Benchmark for Heusler MgPd2Sb

Electron-phonon coupling. Calculations give 0.8 with r²SCAN, 0.68 with PBEsol+SOC and 0.8 with linear response in r²SCAN. In the lab it is 0.53 (polycrystal, by McMillan's formula, inverted McMillan formula).

Lattice constant a. Calculations give 6.489 Å with r²SCAN. In the lab it is 6.452 Å (full Heusler (MnCu2Al type), 300 K, powder XRD).

Debye temperature. Calculations give 245 K with r²SCAN. Measurements give 250 K (polycrystal, calorimetric, T³ term of heat capacity below 3 K) and 201 K (full Heusler (MnCu2Al type), ceramic, calorimetric, low-temperature heat capacity).